First-principles data

tetragonal HgCd4O5 (I4/m) was studied in r²SCAN+rVV10, where its V/N equals 13.1 Å³/atom.

Experimentally, FeNbO4 (C2/m) has a volume of 12.11 Å³/atom (diffraction). Within r²SCAN+U, FeNbO4 (C2/m) is found to have a V/N of 12.8 Å³/atom.